Computed values

In experiments on CaSnO3 (Pnma), the ionisation energy is 8.305 eV (film, 12 nm, in situ UPS). DFT-r2SCAN predicts that ilmenite-type CaSnO3(10-11) (film thickness 13.6 Å) has a valence band maximum below the vacuum level of 5.2 eV.